formula; space group; functional; theoretical band gap [eV]; experiment
strontium bromoiodide (SrIBr); Pnma, no. 62; HSE06+D3; 4.48; optical gap = 5.7 eV (78 K)
Cs₃NaAu₄; I-43m, no. 217; HSE06; 1.89; -
scheelite-type barium molybdate(VI); I4₁/a, no. 88; HSE06; 5.59; optical gap = 4.43 eV (at an unstated temperature, by optical absorption, on a single crystal)
LiNbO3-type magnesium metastannate; -; PBE; 2.25; MgSnO3 (phase not stated): optical gap = 3.38 eV (film, direct allowed, spray-deposited from 1:1 Mg:Sn solution, annealed at 500 C, Tauc plot)
LiBH4; P63; r2SCAN; 6.86; -
CeTi2O6; C2/c; HSE06; 3.20; CeTi2O6 (C2/m): band gap = 2.7 eV
SnNb₃S₆; P6₃22, no. 182; HSE06; 0.00; -
Rb2MnF4; I4/mmm; HSE06; 4.95; -
AgLuS₂; I4₁md, no. 109; HSE06; 1.90; -
InAsS₄; I-4, no. 82; HSE06; 3.04; -
rhombohedral bismuth iron oxide; R3c, no. 161; HSE06; 3.55; -
Cs5Zr2Br2F11; I4/mmm; HSE06; 5.40; -